DFT results

| Crystal | Symmetry | Case | Method | Remark | Result | observed |
|---|---|---|---|---|---|---|
| lanthanum scandium gallium nitride La2Sc3GaN6 | Pm | - | PET-OMAD-S (machine-learned potential) | - | bulk elastic modulus 148 GPa | - |
| rubidium uranium oxide Rb2UO4 | Cmmm | - | HSE06+BSE | doubtful | EB of the lowest-lying direct exciton 2.216 eV; E_opt (first bright exciton) 2.725 eV | - |
| silver gold gallium antimonide Ag7AuGa2Sb | Cm | - | rMS-RPBEl | doubtful: it includes the strain energy of another functional's geometry | formation energy per atom -0.04 eV/atom | - |
| lithium thallium oxide LiTlO | C2/m | - | LDA | - | harmonic average of the effective mass of holes over crystal directions 0.695 m₀ | - |
| molybdenum nickel silicide MoNi3Si5 | P3m1 | - | PET-OMat-S (machine-learned potential) | - | cell volume per atom 13.7 Å3/atom | - |
| barium strontium platinum germanide BaSrPt2Ge6 | Amm2 | - | PET-OMAD-S (machine-learned potential) | without LO-TO splitting | top zone-centre optical mode 237 cm⁻¹ | - |
| intermetallic RuPtNiAl | F-43m | - | PBEsol | - | cell volume per atom 13.3 Å3/atom | - |
| Ga4Al3InAs6Sb2 | Cm | +2.4% strain applied along the [100] axis | HSE06 | - | calculated minimum direct band gap 0.925 eV; harmonic average of the effective mass of holes over crystal directions 0.164 m₀; elastic strain energy 5.034 meV per atom; σ_uniaxial (tensile > 0) 2.555 GPa | - |
| intermetallic Sr3Mg4Y | P4/mmm | - | PBEsol | - | bulk elastic modulus 25 GPa | - |
| niobium ruthenium iridium oxide Nb2RuIrO8 | Imm2 | - | r2SCAN | - | lattice constant a 6.788 Å; lattice parameter b 6.796 Å; c 5.883 Å; D_calc 7.429 g/cm^3; mean NN distance 1.969 Å; minimum first-shell coordination distance d_min of Nb 1.913 Å | - |
| Pd3Ni3Ag2AuSn6 | R3 | - | LDA | doubtful: it includes the strain energy of another functional's geometry | formation energy per atom -0.32 eV/atom | - |
| zinc-blende InP | F-43m | [001], [110] shear strain component = +6.75% | GLLB-SC | - | harmonic average of the effective mass of holes over crystal directions 0.188 m₀ | unstrained InP (zincblende, F-43m): hole mass = 0.6 m_e |
| CuAl2PSe2 | I-4m2 | - | LDA | - | calculated band gap Eg 0.96 eV | - |
| epsilon-Ni3N | - | -1% strain applied along the [11-20] axis | PBEsol | - | cell volume per atom 9.5 Å3/atom | - |
| intermetallic MnIr4Al5 | P4/mmm | - | PBEsol+DMFT | - | long-time d-shell moment in the paramagnet (maximum over sites) 1.590 μ_B; largest instantaneous d-electron local moment 2.361 μ_B; quasiparticle mass enhancement factor m*/mb 2.598 | - |
| intermetallic Pd8CuAgIn6 | I4/mmm | - | SOGGA | doubtful: it includes the strain energy of another functional's geometry | formation energy per atom -0.44 eV/atom | - |
| Au2ZnSnS4 | I-42m | - | AK13 | doubtful: the gap is so narrow that the bands may be inverted | me* 0.09 m₀ | - |
| Al2Hf2O7 | C2/m | - | PBEsol | - | harmonic average of the effective mass of holes over crystal directions 1.650 m₀ | - |
| barium cobalt gold nitride Ba2CoAuN2 | Pmmm | in the Ba2CoCuN2 lattice | PBEsol | - | mean density of states in a window of roughly ±0.4 eV centred on EF 0.446 states/eV per atom; maximum site-projected spin moment 0.523 μ_B | - |
| CH4Bi2O | P-421m | at 3 GPa | optB88-vdW | - | mean density of states in a window of roughly ±0.4 eV centred on EF 0.184 states/eV per atom | - |
| manganese silver selenide MnAg3Se4 | I-42m | ISPIN = 1 | r2SCAN | - | mean density of states in a window of roughly ±0.4 eV centred on EF 0.609 states/eV per atom | - |
| In4GaAlN3As3 | Cm | external pressure of 10 GPa | rMS-RPBEl | - | mean density of states in a window of roughly ±0.4 eV centred on EF 0.147 states/eV per atom | - |
| intermetallic Mg3Pd4Ga2 | P-3m1 | - | vdW-DF-cx | doubtful: it includes the strain energy of another functional's geometry | formation energy per atom -0.62 eV/atom | - |
| chromium molybdenum carbide CrMoC2 | P-6m2 | - | PBEsol | - | second-order elastic constant C13 191.7 GPa; second-order elastic constant C33 857.6 GPa; second-order elastic constant C44 273.0 GPa; Poisson's ratio (Hill) 0.223; aggregate compressional wave velocity VP 9.447 km/s; transverse acoustic velocity vT in polycrystalline form 5.640 km/s | - |
| Kr | Fm-3m | - | HSE06+D3 | - | calculated minimum direct band gap 8.650 eV; median photon energy hν for optical transitions 14.26 eV | Kr (solid, Fm-3m): band gap = 11.6 eV (single crystal) |
| VPtSe2Te2 | Cm | up-up-down spin configuration | HISS | - | calculated band gap Eg 0.00 eV | - |
| intermetallic Cu4Al | I4/m | - | LDA | - | mean density of states in a window of roughly ±0.2 eV centred on EF 0.289 states/eV per atom | - |
| calcium zirconium tin sulfide Ca2ZrSnS6 | P2_1/c | biaxial ε∥ = -0.8%, (001) plane | HSE06@PBE | - | calculated minimum direct band gap 1.675 eV | - |
| NbWMoSe6 | P3m1 | - | LDA | - | formation energy per atom -0.73 eV/atom | - |
| barium fluoride BaF2 | P4/nmm | -1% strain applied along the [110] axis | HSE06 | - | calculated minimum direct band gap 8.475 eV; elastic strain energy 0.200 meV per atom; σ_uniaxial (tensile > 0) -0.356 GPa | unstrained BaF2 (Fm-3m): smallest direct gap = 11.0 eV (far-UV reflectance) |
| hafnium tantalum selenide HfTa2Se4 | C2/m | - | BEEF-vdW | doubtful: it includes the strain energy of another functional's geometry | formation energy per atom -0.79 eV/atom | - |
| lead tin selenide Pb5SnSe6 | P-3m1 | biaxial ε∥ = +3%, (11-20) plane | r2SCAN | - | elastic strain energy 14.92 meV per atom; mean in-plane stress σ∥ (positive = tensile) 2.641 GPa | - |